crystal; space group; functional; volume [Å³ per atom]; observed
Zr2Ir2In; P4/mbm; r2SCAN; 19; -
PuNiAl; P-62m; r2SCAN; 18; -
MnCuSb; F-43m; r2SCAN; 19; -
Ti6CP2; C2/m; r2SCAN; 14; -
BaLuPt2; Pmmn; r2SCAN; 25; -
LaIrSi; I41md; r2SCAN; 22; LaIrSi (P213): volume = 21.47 Å³/atom (diffraction)
K3W2Co4As6; I-4m2; r2SCAN; 21; -
Pd4P; P-421c; r2SCAN; 15; -
phase II phosphorus pentachloride; -; HSE06+D3; 26; -
La2SmAl6; P6/mmm; r2SCAN; 25; -
Ga3AlSb4; P-43m; r2SCAN+rVV10; 29; -
CsCl-type LiMg; -; r2SCAN; 20; -